Calculated properties

Measurements on NiTe2 (P-3m1) find a band gap of 0 eV (a metal, no gap). We ran HSE06 hybrid DFT on NiTe2 (space group R-3m) and found that its calculated band gap is 0.00 eV.

When hexagonal intermetallic Co$_7$Ag (space group #187) is calculated with DFT (PBEsol), the magnetic moment is 1.41 μB per atom.

We ran HSE06 hybrid DFT on tetragonal intermetallic PdCuSn$_4$ (space group #123) (uniaxial ε_[001] = +1.5%, ε$_⊥$ = 0) and found that its density of states within about 0.2 eV of the Fermi level is 0.338 states/eV per atom, its energy relative to the unstrained cell is 1.940 meV/atom and its uniaxial stress, positive in tension is 1.853 GPa.

When CaGdSeS (space group P4mm) is calculated with SevenNet-0 (machine-learned potential) (remark: not the ground state), the volume is 24.0 Å³ per atom.